We ran DFT-HSE06 on Nb2PtTe6 [C2/m] and found that its calculated band gap is 0.00 eV.
We ran r2SCAN + spin-orbit coupling on C26H34N4O10 [P-1, No. 2] and found that its valence spin splitting is 0.00 meV, its valence spin splitting coefficient α is 0.00 eV Å, its conduction spin splitting is 0.00 meV and its conduction spin splitting coefficient α is 0.00 eV Å.
When Cs3Pd2Cl7 [I4/mmm, No. 139] is calculated with r2SCAN+rVV10 shifted to the HSE06 gap, the refractive index at long wavelengths is 2.54, the electronic permittivity is 6.47, the refractive index at 589 nm is 4.48, the birefringence at long wavelengths is 0.485, the birefringence at 589 nm is 2.327 and the onset of direct absorption at 1 per μm is 2.20 eV.
When CaYPd4 [F-43m, No. 216] is calculated with DFT-r2SCAN, the nearest neighbours (Pd–Pd) is 2.71 Å, the nearest neighbours (Ca–Pd) is 3.17 Å and the nearest neighbours (Y–Pd) is 3.17 Å.
When WFe2Pt [I-4m2, No. 119] is calculated with DFT-r2SCAN, the unscreened plasma energy of free electrons is 3.95 eV, the least unscreened plasma energy over polarisations is 3.30 eV, the sunlight absorbed by an opaque piece is 42 %, the daylight through a 10 nm film is 15 %, the width of hyperbolic range is 0.00 eV and the mean interband ε2 from 800 to 2500 nm is 40.
We ran r2SCAN+rVV10 on Rb2CaYbBi2 [P-4m2] and found that its volume is 41.7 Å³/atom.
When YbBi2 [Cmcm, No. 63] is calculated with r2SCAN+rVV10, the mean Bader basin volume (Yb) is 18.4 Å³ and the mean Bader basin volume (Bi) is 34.7 Å³.
We ran DFT-r2SCAN on YCoRuGa2 [I-4m2, No. 119] and found that its plasma frequency is 2.19 eV, its rms Fermi velocity is 3.04 ×10⁵ m/s, its resistivity times mean free path is 33.3 ×10⁻¹⁶ Ω m², its lowest plasma frequency is 1.52 eV, its highest plasma frequency is 2.46 eV and its resistivity times mean free path along best axis is 26.8 ×10⁻¹⁶ Ω m².
When Pd6InSn [P4/mmm, No. 123] is calculated with DFT-r2SCAN, the shear modulus is 44.5 GPa, the Young's modulus is 122 GPa, the Poisson ratio is 0.38, the density is 11.3 g/cm³, the hydrostatic bulk modulus is 164 GPa and the universal anisotropy index is 2.0.
When La8FeIn2 [C2/m] is calculated with DFT-r2SCAN (remark: With all its spins parallel, the crystal lies 6.3 meV per spin above this order in r2SCAN, which is far less than in the model. So its spins don't follow the model, and none of these values can be relied on), the Neel temperature is 47 K, the mean field temperature is 113 K, the Curie Weiss temperature is -41 K, the magnon bandwidth is 78 meV, the fastest magnon speed is 37 km/s and the slowest magnon speed is 22 km/s.
We ran DFT-r2SCAN on UFeGa5 [P4/mmm, No. 123] and found that its calculated band gap with spin-orbit coupling is 0.00 eV. When it is measured, the band gap is 0 eV (a metal, no gap).
We ran DFT-HSE06 on ZnMnF4 [P21/c, No. 14] and found that its sizes of the largest moments within atomic spheres (Mn) is 4.26 μB.
We ran DFT-r2SCAN on Hf9W4As [P63/mmc] and found that its energy of formation is -0.28 eV/atom.
We ran r2SCAN+U+rVV10 on V3OF11 [P21, No. 4] and found that its hole mass (along a) is 3.1 m_e and its hole mass (along b) is 24 m_e.
We ran r2SCAN+rVV10 on Sn6TeSe2S3 [C2/m] and found that its calculated band gap is 0.00 eV.
When Tl4SF2 [Cmcm, No. 63] is calculated with r2SCAN+rVV10, the volume is 24.2 Å³/atom.
When Au2Se [Pn-3m, No. 224] is calculated with DFT-HSE06, the calculated band gap is 2.90 eV.
We ran DFT-r2SCAN on Ag4Zn7Al [Cm, No. 8] and found that its bulk modulus is 96 GPa.
We ran DFT-r2SCAN on gamma-Ge3N4 [Fd-3m] and found that its mean Bader charge (Ge) is 2.17 e and its mean Bader charge (N) is -1.63 e.
When LaAgSn [P-6m2, No. 187] is calculated with DFT-r2SCAN, the nearest neighbours (Ag–Sn) is 2.78 Å and the nearest neighbours (La–Ag) is 3.43 Å.
When K4Mg3Cl10 [I4/mmm, No. 139] is calculated with r2SCAN+rVV10 shifted to the HSE06 gap, the onset of direct absorption at 1 per μm is 6.55 eV, the calculated onset above band gap is 0.43 eV, the onset of direct absorption at 10 per μm is 7.47 eV, the direct absorption at 589 nm is 0.00 per μm and the efficiency of an ideal solar cell 0.5 μm thick by direct absorption is 0.0 %.
When Sc3SeS3 [I4132, No. 214] is calculated with DFT-r2SCAN, the colour CIELAB (L*) is 52, the colour CIELAB (a*) is 5, the colour CIELAB (b*) is -15 and the colour CIELAB (C*) is 16.
We ran DFT-r2SCAN on La2RhIr3Si4 [P-4m2, No. 115] and found that its electrons per atom (filled shells, La 5d) is 2.3, its band centre from the Fermi level (filled shells, La 5d) is -3.16 eV, its electrons per atom (filled shells, La 4f) is 0.2, its band centre from the Fermi level (filled shells, La 4f) is -2.39 eV, its electrons per atom (filled shells, Rh 4d) is 8.3 and its band centre from the Fermi level (filled shells, Rh 4d) is -3.51 eV.
When BaZnOS [P3m1, No. 156] is calculated with DFT-r2SCAN, the calculated band gap is 2.74 eV. When BaZnOS (orthorhombic) is measured, the band gap is 3.9 eV.